| formula | space group | system | method | remark | result | observed |
|---|---|---|---|---|---|---|
| Sn₂Ge₂S₃Se | Cm | - | DFT (PBEsol) | - | lowest optical-branch frequency at the BZ center (negative for an imaginary mode) 58.29 cm⁻¹ | - |
| Al₄V₂Y | I4/mmm | - | DFT (PBEsol) | without LO-TO splitting | highest phonon wavenumber at q = 0 (without LO–TO splitting) 362 cm⁻¹ | - |
| Ir4P4TeS3 | R3 | - | DFT (PBEsol) | - | volume per atom 16 Å³ per atom | - |
| ZnHgCd₂Se₃S | Pmm2 | (001)-plane biaxial strain: +2.4% | PET-MAD-S 1.6 (machine-learned potential) | - | lowest optical-branch frequency at the BZ center (negative for an imaginary mode) 26.17 cm⁻¹ | - |
| CuPt₂Mo | Pmmm | - | hybrid DFT (HSE06) | - | average DOS within approximately ±0.2 eV of the Fermi level 0.517 states/eV per atom; average Fermi velocity 6.224 10⁵ m/s | - |
| CoKCs₂H₆ | Fm3̄m | - | DFT (PBEsol) | - | Poisson's ratio (Voigt–Reuss–Hill average) 0.267; longitudinal sound velocity vl (polycrystalline) 3.307 km s⁻¹; transverse sound velocity vt of the polycrystalline aggregate 1.864 km s⁻¹; Debye temperature derived from elastic moduli 246.9 K | - |
| GaB₂N₂P | I4̄m2 | (001)-plane biaxial strain: -1.2% | HSE06@PBE | - | calculated bandgap energy 1.8 eV | - |
| Ti₃MoC₄ | I4/mmm | - | r²SCAN+SOC | - | average DOS within approximately ±0.2 eV of the Fermi level 0.289 states/eV per atom | - |
| Cu₂Ni | I4/mmm | - | MEAM (force field) | - | lowest optical-branch frequency at the BZ center (negative for an imaginary mode) 140.8 cm⁻¹ | - |
| SiGe3S4Se4 | P1 | - | PET-OMAD-S+D3(BJ) (machine-learned potential) | - | bulk modulus B0 22 GPa | - |
| ordered NaBr₀.₅I₀.₅ | R3̄m | - | hybrid DFT (HSE06) | - | calculated bandgap energy 4.3 eV | - |
| Zn₂Cu₂Ca₃P₄ | P3̄m1 | - | WC | - | volume per atom 18 Å³ per atom | volume 18.71 Å³/atom (diffraction) |
| Sr₂TeBr₂ | R3̄m | - | DFT-LDA | - | electron effective mass 0.55 m0 | - |
| Al₅P₃Bi₂ | R3m | - | hybrid DFT (HSE06) | - | lowest optical-branch frequency at the BZ center (negative for an imaginary mode) 30.06 cm⁻¹ | - |
| Ru₄SrBaGe₂AsP | Amm2 | - | SCAN+rVV10 | - | average DOS within approximately ±0.4 eV of the Fermi level 0.433 states/eV per atom | - |
| ZrTi₂Sr₃O₉ | P3̄m1 | (0001)-plane biaxial strain: -2.4% | optB88-vdW | - | calculated bandgap energy 2.2 eV | - |
| ordered Cd₀.₇₅Zn₀.₂₅S | P4̄m2 | - | evGW0@r²SCAN | - | calculated bandgap energy 2.4 eV | - |
| W₃V₂ | R3̄m | - | DFT (PBEsol) | - | single-crystal elastic constant C33 387.2 GPa; single-crystal elastic constant C44 124.0 GPa; isotropically averaged Drude plasma energy 6.183 eV; intraband plasma energy for polarisation parallel to the basal plane 6.296 eV; intraband plasma energy for polarisation parallel to the c axis 5.950 eV; basal-plane resistivity scaling figure of merit (ρ0λ) 8.751 10⁻¹⁶ Ω m² | - |
| Zn₂Rh₂LaB | P4/mmm | - | DFT (PBEsol) | - | lowest optical-branch frequency at the BZ center (negative for an imaginary mode) 61.43 cm⁻¹; phonon-limited basal-plane resistivity at 300 K 23.43 uOhm cm; c-axis electron-phonon resistivity at 300 K 15.92 uOhm cm; electron-phonon coupling constant λ 0.170; electron mean free path at 300 K 13.00 nm | - |
| L11 NiCu | - | - | hybrid DFT (HSE06) | doubtful | lowest optical-branch frequency at the BZ center (negative for an imaginary mode) 116.1 cm⁻¹ | - |
| InTi₂YC | P4/mmm | using the ScTi₂InC cell parameters | DFT (PBEsol) | - | c-axis resistivity scaling figure of merit (ρ0λ) 15.06 10⁻¹⁶ Ω m² | - |
| LiCdCl3 | Pm-3m | - | GW (G0W0@PBE) | doubtful: differences from other cells or methods may come from unequal k-meshes, smearings or other settings | calculated minimum vertical band gap 5.026 eV | - |
| L21-AlNi₂Ti | - | - | SOGGA | - | volume per atom 12 Å³ per atom | - |
| Ga₃NiY₃Si₂ | P6̄2m | - | DFT (r2SCAN) | - | resistivity ρ at 300 K 45 uOhm cm | - |
| Sb₄AlNAs₄ | I4̄ | using the Sb₄GaNAs₄ cell parameters | AM05 | - | average DOS within approximately ±0.2 eV of the Fermi level 0.203 states/eV per atom | - |
| Cu₂SrP | I4̄m2 | - | optB88-vdW | - | calculated bandgap energy 0.0 eV | - |
| GaAgSc | P6̄m2 | - | DFT (r2SCAN) | - | volume per atom 18 Å³ per atom | - |
| PbSnLi₂Br₆ | Pm | - | DFT (PBEsol) | - | bulk modulus B0 10 GPa | - |
| TiLa₂MgO₆ | C2/m | - | r²SCAN+D3(BJ)-ATM | - | volume per atom 12 Å³ per atom | TiLa2MgO6 (P21/c): volume 12.10 Å³/atom (diffraction) |
| In₄Ag₂Zr | P4/mmm | - | HISS | - | calculated bandgap energy 0.0 eV | - |
| NaO | P63/mmc | - | vdW-DF3-opt1 | - | volume per atom 12 Å³ per atom | NaO (P-62m): volume 12.40 Å³/atom (diffraction) |
| Zn₂Cd₃S₄Te | R3m | - | HISS | - | volume per atom 25 Å³ per atom | - |